Computed values

Calculations on a sheet of CuGaBr4 (+4% biaxial strain in its plane) with PBEsol yield an electron affinity (EA) of 4.73 eV.
Calculations on Na2CoGaO4 (C2/m) (+0.8% uniaxial strain along [010]) with PET-OMat-S+D3(BJ) (machine-learned potential) yield a lowest optical-branch frequency at the BZ center (negative for an imaginary mode) of 180.4 cm-1.
Calculations on CaSrSn2O6 (P4/mmm) (at 4 GPa) with rigid-ion Morse (force field) (remark: without LO-TO splitting) yield a highest-frequency Γ mode without LO–TO splitting of 870 cm-1.
With PET-MAD-S 1.6 (machine-learned potential), we obtain for Ru2Ni (No. 129) (-2% biaxial strain parallel to (100)) a strain energy E_s of 14.90 meV/atom and an average in-plane stress (σ_xx + σ_yy)/2 (tensile > 0) of -9.670 GPa.
With PBEsol, we obtain for CrO (P42/mmc) (+1.6% biaxial strain in the (001) plane, other dimensions held) a largest atomic spin magnetic moment of 3.076 μ_B, a strain energy E_s of 3.688 meV/atom and an average in-plane stress (σ_xx + σ_yy)/2 (tensile > 0) of 3.742 GPa.
With SevenNet-0 (machine-learned potential), we obtain for W3MoO12 (No. 123) (-1% biaxial strain parallel to (001)) a strain energy E_s of 5.556 meV/atom and an average in-plane stress (σ_xx + σ_yy)/2 (tensile > 0) of -6.363 GPa.
Calculations on GdYPt2Sb2 (R3m) with HSE06 yield a largest atomic spin magnetic moment of 6.901 μ_B.
Calculations on Zn2NCl (No. 156) (+3% biaxial strain parallel to (0001)) with PBE (remark: doubtful: the gap is so narrow that the bands may be crossed or inverted) yield a computed electronic band gap of 0.07 eV. As measured, unstrained Zn2NCl (Pna21) has a band gap of 3.21 eV.